{"formula": "Li2TiWO6", "sg": "R3", "xc": "DFT-PBE", "volume [Å³ per atom]": 10.3}
{"formula": "WMoO6", "sg": "P4/nmm", "xc": "DFT (LDA)", "volume [Å³ per atom]": 13.6}
{"formula": "ordered GeS₀.₅Se₀.₅", "sg": "No. 11", "case": "+1.5% uniaxial strain along [010]", "xc": "rev-vdW-DF2", "volume [Å³ per atom]": 22.2}
{"formula": "hafnium tantalum niobium carbide (Hf₃Ta₂NbC₆)", "sg": "No. 12", "xc": "PET-MAD-S 1.6 (machine-learned potential)", "volume [Å³ per atom]": 11.7}
{"formula": "Ti4InAlC2", "sg": "P-6m2", "case": "-3% biaxial strain in the (0001) plane", "xc": "DFT-PBE", "volume [Å³ per atom]": 13.9}
{"formula": "ordered Sn₀.₅Ge₀.₅Se", "sg": "No. 31", "case": "-0.75% biaxial strain in the (010) plane", "xc": "rev-vdW-DF2", "volume [Å³ per atom]": 25.0}
{"formula": "WMoN2", "sg": "P3m1", "case": "+0.75% biaxial strain in the (0001) plane", "xc": "PET-OMat-S (machine-learned potential)", "volume [Å³ per atom]": 10.3}
{"formula": "VPtNi", "sg": "Imm2", "case": "-3.6% biaxial strain in the (010) plane", "xc": "CHGNet 0.3.0 (machine-learned potential)", "volume [Å³ per atom]": 13.0}
{"formula": "alpha-CoNaO₂", "xc": "DFT-r2SCAN", "volume [Å³ per atom]": 9.3}
{"formula": "intermetallic MnFeNi", "sg": "No. 156", "xc": "DFT-PBE", "volume [Å³ per atom]": 10.6}
{"formula": "Zn₅S₂Se₂Te", "sg": "No. 160", "xc": "PET-OMat-S+D3(BJ) (machine-learned potential)", "volume [Å³ per atom]": 22.4}
{"formula": "Ti2CN", "sg": "P4/mmm", "case": "+0.8% uniaxial strain along [100]", "xc": "DFT-PBE", "volume [Å³ per atom]": 9.9}
{"formula": "Al5PAs3Sb", "sg": "Imm2", "case": "-1.2% biaxial strain in the (001) plane", "xc": "PET-OMat-S (machine-learned potential)", "volume [Å³ per atom]": 23.9}
{"formula": "Ru6PdNiSi4", "sg": "Pm", "case": "-1.5% biaxial strain in the (001) plane", "xc": "MACE-MPA-0 (machine-learned potential)", "volume [Å³ per atom]": 12.9}
{"formula": "HgCdSSe", "sg": "No. 156", "xc": "Stillinger-Weber (force field)", "volume [Å³ per atom]": 26.4}
{"formula": "Y₆GaC₂Pb", "sg": "No. 123", "xc": "DFT (LDA)", "volume [Å³ per atom]": 21.9}
{"formula": "Nb₂Ta₂TiHfC₆", "sg": "No. 156", "case": "+2.4% uniaxial strain along [0001]", "xc": "DFT (LDA)", "volume [Å³ per atom]": 10.9}
{"formula": "W₂NbTaS₄Se₄", "sg": "No. 187", "case": "+0.8% biaxial strain in the (0001) plane", "xc": "PBE+D3(BJ)", "volume [Å³ per atom]": 19.5}
{"formula": "Ru2PtAg", "sg": "P3m1", "case": "at 12 GPa", "xc": "DFT-PBEsol", "volume [Å³ per atom]": 13.9}
{"formula": "ordered W₀.₅Mo₀.₅Al₅", "sg": "No. 149", "case": "-0.75% uniaxial strain along [1-100]", "xc": "EAM (force field)", "volume [Å³ per atom]": 16.9}
{"formula": "Ba2SnTiO6", "sg": "P4/mmm", "xc": "rigid-ion Morse (force field)", "volume [Å³ per atom]": 13.4}
{"formula": "Ge₂ZrTiO₆", "sg": "No. 107", "xc": "WC", "volume [Å³ per atom]": 13.2}
{"formula": "face-centered cubic Pd", "case": "at 2.5 GPa", "xc": "DFT-r2SCAN", "volume [Å³ per atom]": 14.8, "lab value": "Pd (Fm-3m) at ambient pressure: volume = 14.71 Å³/atom (diffraction)"}
{"formula": "strontium nickel bismuth phosphide (SrNi₂BiP)", "sg": "No. 107", "xc": "DFT-r2SCAN", "volume [Å³ per atom]": 20.3}